Compound & Symmetry & Case & Method & Remark & Result & measured \\
\hline
MnFeF$_4$ & Cmmm & - & revPBE & - & largest on-site spin moment 4.631 Bohr magnetons & - \\
Ni$_3$FeK$_4$F$_{12}$ & Cmmm & - & PBE+U & - & largest on-site spin moment 3.770 Bohr magnetons & - \\
MoLi$_2$F$_6$ & P4$_2$/mnm & at the lattice parameters of Li$_2$CrF$_6$ & PBEsol & - & largest on-site spin moment 1.682 Bohr magnetons & - \\
KTl2VF6 & P-1 & - & PBE+U & - & largest on-site spin moment 1.890 Bohr magnetons & - \\
CoF$_2$ & P4$_2$/mnm & - & PW91 & - & largest on-site spin moment 2.641 Bohr magnetons & ordered moment 2.57 μB (rutile, powder, for Co, neutron diffraction) \\
MnP-type FeP & Pnma & -3% biaxial strain in the (010) plane & PBE & - & largest on-site spin moment 0.585 Bohr magnetons; direction-averaged in-plane stress σ$_{ip}$ (positive for tension) -12.53 GPa & unstrained FeP (Pnma): ordered moment 0.4 μB (for Fe, roughly, by neutron diffraction) \\
Al$_7$Fe$_4$Y$_3$ & Immm & - & PBE & - & largest on-site spin moment 0.000 Bohr magnetons & - \\
HfVCN & P4/mmm & at the lattice parameters of TiHfCN & RPBE & doubtful & largest on-site spin moment 1.317 Bohr magnetons & - \\
VSe & Cmcm & - & PBE & - & largest on-site spin moment 2.044 Bohr magnetons & - \\
TiCaCl$_5$ & C2/c & +1.5% [001] uniaxial strain, lateral dimensions fixed & PBEsol & - & largest on-site spin moment 0.764 Bohr magnetons; E$_{strain}$ 0.711 meV per atom; tension-positive uniaxial stress 1.045 GPa & - \\
GaFeO$_2$I$_2$ & - & 2D slab & rSCAN & - & largest on-site spin moment 3.837 Bohr magnetons & - \\
MnHfCaSrO$_6$ & Pmmm & - & PBEsol & - & largest on-site spin moment 2.643 Bohr magnetons & - \\
MnF$_2$ & P4$_2$/mnm & at the lattice parameters of NiF$_2$ & PBE & - & largest on-site spin moment 3.975 Bohr magnetons & unstrained MnF2 (rutile, P42/mnm): ordered moment 5 μB (for Mn) \\
Co4FePt3 & I4/mmm & - & PBEsol & - & largest on-site spin moment 2.915 Bohr magnetons & - \\
FeOs$_3$La$_5$O$_{16}$ & P$\bar{1}$ & - & r2SCAN & - & largest on-site spin moment 3.770 Bohr magnetons & - \\
CoFe$_2$Lu$_2$Si$_5$ & Ibam & - & PBE & - & largest on-site spin moment 0.000 Bohr magnetons & - \\